DFT results

PET-MAD-S 1.6+D3(BJ) (machine-learned potential) gives C5H5FBrN in P21/m (remark: without LO-TO splitting) an ω_max(Γ) of 3246 1/cm.
r2SCAN+D3(BJ) gives thiourea (CH₄N₂S) in Pnma (remark: without LO-TO splitting) an ω_max(Γ) of 3560 1/cm. In the lab, it shows a highest zone-centre phonon of 3377 cm⁻¹ (powder, FTIR transmission).
PBEsol predicts that Co1 Pt3 Si4 Y2 in P4̄m2 (remark: without LO-TO splitting) has an ω_max(Γ) of 406 1/cm.
PBEsol predicts that Hf1 Rh1 Sn1 in Pnma (remark: without LO-TO splitting) has an ω_max(Γ) of 222 1/cm.
SevenNet-0 (machine-learned potential) gives Ga1 H6 Y1 in Fm3̄m (remark: without LO-TO splitting) an ω_max(Γ) of 1938 1/cm.
PBEsol gives Cu1 Ni2 Ti5 in Imm2 (remark: without LO-TO splitting) an ω_max(Γ) of 292 1/cm.
r²SCAN gives As1 In3 P2 in I4̄m2 (remark: without LO-TO splitting) an ω_max(Γ) of 322 1/cm.
MACE-MPA-0 (machine-learned potential) gives Se3 Y2 in Ia3̄ (remark: without LO-TO splitting) an ω_max(Γ) of 199 1/cm.